According to LDA, a free-standing 2D crystal of NbSe₂ (in-plane strain: +0.5%, biaxial) (remark: without LO-TO splitting) has a top zone-centre optical mode of 292 1/cm. At the PET-OMat-S (machine-learned potential) level, orthorhombic TiSi₃O₈ [Cmmm] (remark: without LO-TO splitting) shows a top zone-centre optical mode of 875 1/cm. At the PET-OMat-S (machine-learned potential) level, rhombohedral PtCo₂NiSi₈ [R3m] (remark: without LO-TO splitting) shows a top zone-centre optical mode of 393 1/cm. At the PBEsol level, orthorhombic B₃PAs₂ [Imm2] (biaxially strained by +1.6% in the (100) plane) (remark: without LO-TO splitting) shows a top zone-centre optical mode of 742 1/cm. At the PBEsol level, hcp Cd (remark: without LO-TO splitting) shows a top zone-centre optical mode of 104 1/cm. At the PBEsol level, rutile SnO₂ (12 GPa) (remark: without LO-TO splitting) shows a top zone-centre optical mode of 803 1/cm. As measured, SnO2 (P42/mnm) at ambient pressure has a highest zone-centre phonon of 781 cm⁻¹ (Raman). At the LDA level, rhombohedral ordered MgS₀.₅Se₀.₅ [R-3m] (remark: without LO-TO splitting) shows a top zone-centre optical mode of 352 1/cm. At the PET-OMat-S (machine-learned potential) level, trigonal AuCuCoSn [P3m1] (remark: without LO-TO splitting) shows a top zone-centre optical mode of 242 1/cm. According to PW91, antifluorite Mg₂Si (remark: without LO-TO splitting) has a top zone-centre optical mode of 279 1/cm. When Mg2Si (Fm-3m) is measured, the highest zone-centre phonon is 267 cm⁻¹ (at 300 K). At the PBEsol level, trigonal Cd₄Mg₂SeS₅ [P3m1] (remark: without LO-TO splitting) shows a top zone-centre optical mode of 369 1/cm. According to PBE, orthorhombic TiMo [Cmmm] (remark: without LO-TO splitting) has a top zone-centre optical mode of 229 1/cm. At the PBE level, PtAl2 [I4/mmm] (remark: without LO-TO splitting) shows a top zone-centre optical mode of 424 1/cm. According to PBE, ReO3-type WO₃ (remark: without LO-TO splitting) has a top zone-centre optical mode of 550 1/cm. At the PBEsol level, 2H delafossite CuGaO₂ (remark: without LO-TO splitting) shows a top zone-centre optical mode of 749 1/cm. Experimentally, CuGaO2 (rhombohedral delafossite, R-3m) has a highest zone-centre phonon of 729 cm⁻¹ (Raman spectroscopy). At the CHGNet 0.3.0 (machine-learned potential) level, cubic ordered Si₀.₃₇₅Ge₀.₆₂₅ [P-43m] (remark: without LO-TO splitting) shows a top zone-centre optical mode of 213 1/cm. According to r2SCAN, defect chalcopyrite ZnIn₂Se₄ (+2.25% equibiaxial strain in (001), other strain components zero) (remark: without LO-TO splitting) has a top zone-centre optical mode of 203 1/cm.